PBEsol predicts that YTlGeI6 (P312, No. 149) has a Debye temperature from elastic constants of 102.5 K. PET-OMat-S (machine-learned potential) predicts that NaLiBe2P2 (P-3m1, No. 164) has a c44 of 21.68 GPa, a VRH Poisson's ratio of 0.201, a longitudinal sound velocity vl (polycrystalline) of 7.481 km/s, a transverse wave speed cT in a polycrystalline solid of 4.575 km/s and a Debye temperature from elastic constants of 602.7 K. r2SCAN gives BeMgCd2Te4 (P-42m, No. 111) an average electronic part of the relative permittivity of 6.709, a long-wavelength refractive index n∞ averaged over polarisation directions of 2.590 and a birefringence Δn (ne − no) of 0.025. PBEsol predicts that MgScS2 (R-3m, No. 166) has an E_form of -1.68 eV/atom. PBEsol predicts that BaSnSeO6 (P312, No. 149) has a volume per atom of 14.8 Å³ per atom. Measurements on unstrained TiO2 (P42/mnm) find a highest zone-centre phonon of 828 cm⁻¹ (300 K, polarised Raman). r2SCAN predicts that brookite (titanium dioxide) ([001] axis strained uniaxially by -1.6%) (remark: without LO-TO splitting) has a maximum zone-center phonon frequency (no LO-TO splitting) of 872 cm^-1. r2SCAN gives η-manganese(II) nitride (I4/mmm, No. 139) ((001) in-plane biaxial strain of -1.5%) a volume per atom of 10.3 Å³ per atom. PBEsol gives Ga2Al5P7 (R3m) (remark: without LO-TO splitting) a maximum zone-center phonon frequency (no LO-TO splitting) of 476 cm^-1. r2SCAN+D3(BJ) predicts that Zn5S3Se2 (R3m) (remark: doubtful: it includes the strain energy of another functional's geometry) has an E_form of -0.94 eV/atom. LDA predicts that CsKP2O4 (C2, No. 5) has a conduction-band effective mass of 1.08 m_e. PET-OMat-S (machine-learned potential) gives In2GaPBi2 (P3m1) (remark: without LO-TO splitting) a maximum zone-center phonon frequency (no LO-TO splitting) of 277 cm^-1. PBEsol predicts that double perovskite Ba2YSbO6 (Fm-3m) has a volume per atom of 14.8 Å³ per atom. r2SCAN gives cadmium sulphide (CdS) (P4_2/mnm, No. 136) ([110] axis strained uniaxially by -3.6%) an energy relative to the unstrained structure of 4.313 meV per atom and an axial stress under uniaxial loading (tensile positive) of -1.387 GPa. Experimentally, SiC (3C, F-43m) has a smallest direct gap of 6.0 eV (298 K). HSE06 gives SiC (P42/mnm) a calculated direct band gap of 3.861 eV. PBEsol gives Ba2HfZrN4 (I-4, No. 82) a static εr of 16.6. LDA predicts that Ba2Pt3 (R-3m, No. 166) has a volume per atom of 26.5 Å³ per atom. In experiments on unstrained PdSe2 (Pbca), the band gap is 0.4 eV (powder, resistivity). HISS gives 1T-palladium diselenide (P-3m1, No. 164) (under +1.5% shear between [0001] and [1-100]) a calculated E_gap of 0.00 eV. M08-HX gives ScGaAl2N4 (P4mm, No. 99) a calculated direct band gap of 4.695 eV. In the lab, CsZn4P3 (P4/mmm) shows a volume of 21.56 Å³/atom (200 K, diffraction). PBEsol+D3(BJ) gives CsZn4P3 (P4/mmm, No. 123) a volume per atom of 19.5 Å³ per atom. r2SCAN gives Na2La4Ta2S11O (P1) (at 3 GPa) a lowest Γ-point phonon frequency excluding acoustic modes (imaginary reported as negative) of 41.90 cm^-1, an average electronic part of the relative permittivity of 7.229 and a long-wavelength refractive index n∞ averaged over polarisation directions of 2.689. r2SCAN+D3(BJ) gives AgInCl4 (I-4, No. 82) a calculated direct band gap of 2.984 eV. PET-MAD-S 1.6 (machine-learned potential) gives RbLi2SbBr6 (R-3, No. 148) ((0001)-plane biaxial strain: +1.6%, cell clamped out of plane) an energy relative to the unstrained structure of 1.990 meV per atom and a mean in-plane normal stress in the tension-positive convention of 0.562 GPa. PBEsol predicts that Na6OTe2 (P-3m1, No. 164) has an E_form of -1.01 eV/atom. mBEEF predicts that YHfZr2N (P4/mmm, No. 123) has an E_form of -0.61 eV/atom.